crystal & symmetry & case & method & remark & result & experiment \\
\hline
ordered SnTe$_{0.75}$Se$_{0.25}$ & R3m & - & DFT-PBE & doubtful: it includes the strain energy of another functional's geometry & formation energy per atom -0.29 eV per atom & - \\
CoBa$_2$HgO$_4$ & P4/mmm & uniaxial [100] strain of +0.75% & PET-OMat-S (machine-learned potential) & - & mean atomic volume 19.3 Å³ per atom & - \\
SrSiCS & - & sheet & DFT-r2SCAN & doubtful & work function φ 5.16 eV & - \\
alpha-NaOH & Cmcm & - & SevenNet-0 (machine-learned potential) & - & bulk elastic modulus 22 GPa & - \\
HgCdPBr & Pmm2 & uniaxial [010] strain of +1% & DFT-PBEsol & - & computed VBM–CBM gap 0.87 eV & - \\
MnZrSi & Pnma & spins antiparallel between neighbouring (010) planes & DFT-PBEsol & - & D$_{calc}$ 6.360 g/cc; average nearest-neighbor distance 2.499 Å & - \\
ordered Ge$_{0.5}$Sn$_{0.25}$Si$_{0.25}$O$_2$ & Immm & (010) biaxial strain, ε = -0.8% & MACE-MPA-0 (machine-learned potential) & - & ΔE vs. the undeformed cell 2.353 meV atom⁻¹; direction-averaged in-plane stress σ$_{ip}$ (positive for tension) -4.791 GPa & - \\
monoclinic YLiO$_2$ & - & uniaxial [010] strain of -2.4% & DFT-PBEsol & - & first-shell Y bond distance (max.) 2.332 Å; mean lateral strain ε$_{lat}$ 0.938 % & - \\
purple gold (Al$_2$Au) & - & uniaxial [111] strain of -1% & optB88-vdW & - & mean atomic volume 19.0 Å³ per atom & unstrained Al2Au (Fm-3m): volume = 18.00 Å³/atom (diffraction) \\
Nb$_2$Ti$_3$C$_2$N$_3$ & Imm2 & - & MACE-MPA-0 (machine-learned potential) & - & G$_{Hill}$ 158.7 GPa; VRH Young's modulus 400.4 GPa; VRH Poisson's ratio 0.261; isotropic aggregate V$_P$ 8.790 km s⁻¹; polycrystalline transverse sound velocity 4.996 km s⁻¹; Θ$_D$ (elastic) 759.3 K & - \\
BP & P$\bar{6}$m2 & - & DFT-HSE06 & - & computed lowest direct bandgap 1.249 eV & BP (F-43m): smallest direct gap = 4.25 eV (film, photo- and electroreflectance) \\
ordered Ga$_{0.6}$Al$_{0.4}$As & R3m & - & DFT-PBEsol & - & hole eff. mass (directional harmonic avg.) 0.131 m_0 & - \\